First-principles data

formula, space group, case, method, remark, result, measured
antifluorite K2ReBr6, Fm-3m, -, HSE06@PBE, not the ground state, maximum atom-resolved spin moment 2.195 μB, -
CuV2O4, P-1, -, r²SCAN, -, maximum atom-resolved spin moment 1.740 μB, -
Sr3V2AlO9, Cm, -, r²SCAN, -, maximum atom-resolved spin moment 0.850 μB, -
Mn5FeSn2, Amm2, at 15 GPa, PBE, -, maximum atom-resolved spin moment 1.713 μB, -
RbNi2O3, P-1, -, PBE+U, -, maximum atom-resolved spin moment 1.730 μB, -
Na2Sb2Ni2O7, C2/m, -, r²SCAN, -, maximum atom-resolved spin moment 1.860 μB, -
manganese diiodide (MnI2), C2/m, -, LDA, -, maximum atom-resolved spin moment 4.448 μB, "MnI2 (trigonal, P-3m1): ordered moment 4.6 μB (for Mn, 1.3 K)"
Cs2Co2ZnO4, C2/c, -, PBE+U, -, maximum atom-resolved spin moment 2.610 μB, -
CaMn2Sb2, P-3m1, at a pressure of 2 GPa, PBEsol, -, maximum atom-resolved spin moment 3.507 μB, "CaMn2Sb2 (P-3m1) at ambient pressure: ordered moment 3.4 μB (for Mn, neutron diffraction)"
YFe4Ni3O12, Im-3, -, r²SCAN, -, maximum atom-resolved spin moment 3.920 μB, -
LaBCrO5, P31, -, r²SCAN, -, maximum atom-resolved spin moment 1.890 μB, -
YLu3Fe4O12, Pm, -, r²SCAN, -, maximum atom-resolved spin moment 4.010 μB, -
Hf2TiVO8, Cm, uniaxially strained by -2.25% along [001], r²SCAN, -, maximum atom-resolved spin moment 1.011 μB; E_strained − E_unstrained 4.239 meV per atom; uniaxial stress σ (positive in tension) -4.390 GPa, -
KNaFeF4, I4mm, at a pressure of 9 GPa, PBE0, -, maximum atom-resolved spin moment 3.378 μB, -
chromium trichloride (CrCl3), -, "ultrathin sheet, in-plane strain: +3%, biaxial", PBE, -, maximum atom-resolved spin moment 2.888 μB; E_strained − E_unstrained 10.49 meV per atom; average in-plane stress (tensile positive) 1.336 N/m, -
Co7Ga6Ge2, Fd-3m, -, PBE, -, maximum atom-resolved spin moment 0.160 μB, -